First-principles data

- BaRuCoAs2 (I-4m2): BEEF-vdW volume 21.0 Å³ per atom
- CaCuIn2 (Cmcm), at 1 GPa: r2SCAN volume 21.8 Å³ per atom; vs lab value: CaCuIn2 (Cmcm) at ambient pressure: volume 22.09 Å³/atom (diffraction)
- scheelite-type hafnium(IV) silicate (I4₁/a), biaxially strained by -2.4% in the (110) plane: OFR2 volume 9.3 Å³ per atom; vs lab value: unstrained HfSiO4 (I41/amd): volume 10.73 Å³/atom (diffraction)
- ordered Mg₀.₂₅Cd₀.₇₅O (P4̄3m), -0.75% axial strain in the [110] direction: HSE12 volume 14.9 Å³ per atom